compound; space group; case; functional; remark; result; measured
rhombohedral Ba₄N₂F; R3̄m, no. 166; O on the N site, substituted fraction x = 1/8; r2SCAN+rVV10; doubtful: it includes the strain energy of another functional's geometry; energy of substitution -3.62 eV; -
TaNb2Mo4W4; C2/m; -; N12; doubtful: it includes the strain energy of another functional's geometry; formation energy -0.09 eV atom⁻¹; -
hexagonal intermetallic Pd₃Ni; P6₃/mmc, no. 194; (0001) facet, t_film = 8.8 Å; EAM (force field); -; surface formation energy 1.53 J/m2; -
rhombohedral cadmium mercury selenide (Cd₆HgSe₇); R3m, no. 160; Mg on the Cd site (site 4 of 6), substituted fraction x = 1/18; DFT (r2SCAN); -; energy of substitution -1.39 eV; -
ZrRhGa; P-62m; Sc substituting for Zr, 11.1% Sc; DFT (r2SCAN); doubtful: the cells may differ in a second way, such as a distortion that only some of them made, so their differences needn't come from the stated change; "a-axis lattice constant 7.201 angstrom; c 3.377 angstrom; mean distance between the dopant and its 13 nearest neighbours 2.976 angstrom; ΔV_atom/V_atom -0.086 %"; -
CsRbO2Cl; Cm; (010) surface, 4.9 Å film; DFT (LDA); -; work function Φ 3.96 eV; -
hexagonal intermetallic Ti₅Rh₃; P6₃/mcm, no. 193; neutral Ti vacancy (8-fold site), supercell size: 32 atoms; DFT-PBEsol; -; density of states N(E) averaged over approximately EF ± 0.4 eV 1.164 states/eV per atom; -
orthorhombic intermetallic NiIn₂; Fddd, no. 70; (100) facet, t_film = 7.9 Å; HSE12; -; calculated band-gap energy 0.00 eV; -
rhombohedral In₂Al₃P₄Sb; R3m, no. 160; -; DFT-PBEsol; -; formation energy -0.28 eV atom⁻¹; -
hexagonal barium zirconium ruthenium oxide (Ba₃ZrRu₂O₉); P6₃/mmc, no. 194; Mo on the Ru site, substituted fraction x = 1/4; DFT (r2SCAN); -; "a-axis lattice constant 5.822 angstrom; c 14.29 angstrom; mean distance between the dopant and its 6 nearest neighbours 1.959 angstrom; ΔV_atom/V_atom 0.797 %"; -
rhombohedral YZnAsO; R3̄m, no. 166; (112̄0) facet, t_film = 5.9 Å; hybrid DFT (HSE06); -; calculated smallest direct gap 1.828 eV; bulk YZnAsO (P4/nmm): band gap 1.9 eV (optical)
Ag2ZnGeS4; Pmn21; Sb substituting for Zn, 1 in 4; DFT-PBEsol; -; energy of substitution 2.34 eV; -